{"compound": "ordered Ag₃Ga₀.₅Al₀.₅", "space_group": "P4/mmm", "method": "r2SCAN", "mean interband ε2 from 800 to 2500 nm": 23}
{"compound": "C₁₂H₆F₆N₂O", "space_group": "C2/c", "method": "r2SCAN+rVV10", "electron mass (at 9° from c) [m_e]": 3.5, "electron mass (at 9° from the normal to the bc plane) [m_e]": 16, "electron mass (along b) [m_e]": 20}
{"compound": "Fe₂ZrF₈", "space_group": "C2/m", "method": "r2SCAN+U", "mean electron effective mass [m_e]": 4.30}
{"compound": "Y8CAs3Se3", "space_group": "R-3m", "method": "r2SCAN+rVV10", "permittivity at 633 nm (ε1)": 4.1, "permittivity at 633 nm (ε2)": 3.3}
{"compound": "AlS", "space_group": "Pnnm", "method": "r2SCAN", "mean Bader charge (S) [e]": -1.62}
{"compound": "Pd8B2Sb", "space_group": "C2/m", "method": "r2SCAN", "interband ε2 (3 eV)": 10, "interband ε2 (5 eV)": 6.7}
{"compound": "C6H14N4O6Zn", "space_group": "P-1", "method": "r2SCAN+rVV10", "hole mass (at 7° from c) [m_e]": 42}
{"compound": "Na₃Cr₂USe₆", "space_group": "C2/m", "method": "r2SCAN", "site moments (Cr) [μB]": 3.23, "site moments (U) [μB]": 2.30}
{"compound": "Au(AsF6)F", "space_group": "Imma", "method": "HSE06", "sizes of the largest moments within atomic spheres (Au) [μB]": 0.55}
{"compound": "ordered Mg₀.₇₅Cd₀.₂₅O", "space_group": "Pmmm", "method": "r2SCAN", "bulk modulus [GPa]": 160}
{"compound": "Sr₆MgIn", "space_group": "I4/mmm", "method": "r2SCAN", "nearest neighbours (Sr–In) [Å]": 3.56, "nearest neighbours (Sr–Mg) [Å]": 3.56, "nearest neighbours (Sr–Sr) [Å]": 3.99}
{"compound": "CaCu9Sn2", "space_group": "P4/mbm", "method": "r2SCAN", "colour CIELAB (L*)": 85, "colour CIELAB (a*)": -2, "colour CIELAB (b*)": 4, "colour CIELAB (C*)": 4}
{"compound": "Pd₅Pt₆Au", "space_group": "Immm", "method": "r2SCAN", "sizes of spin moments (with spin-orbit coupling, Pd) [μB]": 0.00, "sizes of spin moments (with spin-orbit coupling, Pt) [μB]": 0.00, "net spin moment (with spin-orbit coupling) [μB per formula unit]": 0.00}
{"compound": "Ti5Si3N", "space_group": "P63/mcm", "method": "r2SCAN", "reflectance (450 nm) [%]": 50, "reflectance (550 nm) [%]": 50, "reflectance (633 nm) [%]": 52, "reflectance (650 nm) [%]": 52}
{"compound": "CeMnNi₄", "space_group": "F4̄3m", "method": "r2SCAN+SOC", "spin magnetisation [T]": 0.71, "lab value": "saturation moment per atom = 0.8233 μB (cubic MgCu4Sn-type, 2 K, magnetization)"}
{"compound": "K₃NaPu₂O₆", "space_group": "C2/c", "method": "r2SCAN+U", "net magnetic moment [μB/atom]": 0.67}